| Compound | Symmetry | Case | Functional | Calculated bandgap [eV] | experiment |
|---|---|---|---|---|---|
| trigonal Mg2SrAs2 | P-3m1, trigonal | +4.5% axial strain along [0001] at fixed cross-section | B3LYP | 2.6 | - |
| BaCu2S2 | I41/amd | -3% biaxial strain in the (001) plane, other dimensions held | TASK | 2.4 | unstrained BaCu2S2 (phase not stated): band gap = 2.3 eV |
| hexagonal aluminum monotelluride | P63/mmc, hexagonal | - | HSE06+D3(BJ) | 0.0 | - |
| hexagonal lanthanum scandate | P63/mmc, hexagonal | - | r2SCAN meta-GGA | 3.7 | LaScO3 (Pnma): band gap = 6.0 eV (onset of optical conductivity) |
| tetragonal Al3Pd2Ru | P4/mmm, tetragonal | - | HSE06 hybrid DFT | 0.0 | - |
| triclinic As4S3O | P1, triclinic | +1.5% (001) biaxial strain | N12-SX | 1.0 | - |
| cubic Ba3AsBr3 | Pm-3m, cubic | - | r2SCAN meta-GGA | 1.2 | - |
| tetragonal Cd3BeSe4 | I-42m, tetragonal | lattice fixed to that of BeZn3Se4 | SCAN0 | 3.5 | - |
| tetragonal CdLiRbSe2 | I-4m2, tetragonal | lattice fixed to that of RbLiCdS2 | DFT-LDA | 1.6 | - |
| orthorhombic indium vanadate | - | +0.75% (100) biaxial strain | HSE06 hybrid DFT | 4.7 | - |
| monoclinic Cu4Cs4Te3Se | Cm, monoclinic | -4.5% axial strain along [100] at fixed cross-section | DD-r²SCANH | 3.2 | - |
| Ga5PAs3Sb | R3m | - | LAK | 0.4 | - |
| Ta4NbW | C2/m | +1.6% biaxial strain in the (010) plane, other dimensions held | r2SCAN meta-GGA | 0.0 | - |
| cubic Be4SO3 | P-43m, cubic | - | HSE06 hybrid DFT | 4.0 | - |
| trigonal AlNbTi2C2 | P3m1, trigonal | - | HSE03 | 0.0 | - |
| monoclinic zirconium titanate | Pc, monoclinic | - | r2SCAN meta-GGA | 3.3 | ZrTiO4 (alloy, Pbcn): band gap = 3.65 eV (diffuse reflectance at room temperature) |
| rhombohedral Zn3Mg2S4Te | R3m, rhombohedral | -1.5% (0001) biaxial strain | HSE06 hybrid DFT | 1.1 | - |
| wurtzite beryllia | - | +1% (10-10) biaxial strain | MN12-SX | 9.4 | unstrained BeO (wurtzite, P63mc): band gap = 10.6 eV |
| orthorhombic Ga2Ag3Ca | Cmmm, orthorhombic | -2% (001) biaxial strain | HSE06 hybrid DFT | 0.0 | - |
| cubic PdRuAs | F-43m, cubic | - | optB88-vdW | 0.0 | - |
| β-tellurium trioxide | - | +1.5% axial strain in the [0001] direction | HSE06 hybrid DFT | 2.8 | unstrained TeO3 (R-3c): band gap = 3.1 eV (reanalysis of a published diffuse reflectance spectrum) |
| triclinic BiAsTa2O8 | P-1, triclinic | - | DD-r²SCANH | 4.6 | - |
| Al5As3Sb2 | Imm2 | on the lattice of Ga5As3Sb2 | HISS+SOC | 1.5 | - |
| Sc2InGaN4 | P3m1 | - | rSCAN | 1.7 | - |
| rhombohedral titanium monofluoride | R-3m, rhombohedral | - | vdW-DF2 | 0.0 | - |
| hexagonal VTi2Ta2N5 | P-6m2, hexagonal | - | PBEsol+DMFT | 0.0 | - |
| tetragonal AlGa2P2As | I-4m2, tetragonal | under 3 GPa | TASK | 2.3 | - |
| CaZnGe | P63/mmc | on the lattice of CaZnSi | HSEsol | 0.0 | - |
| Rb2NbSeCl5 | I4mm | at 2 GPa | HLE16 | 1.6 | - |
| trigonal Sb3GaN4 | P3m1, trigonal | - | WC | 0.0 | - |
| MnAlSi | Pnma | - | DFT (PBEsol) | 0.4 | - |
| trigonal Al2BP3 | P3m1, trigonal | -1.5% (0001) biaxial strain | TASK | 1.6 | - |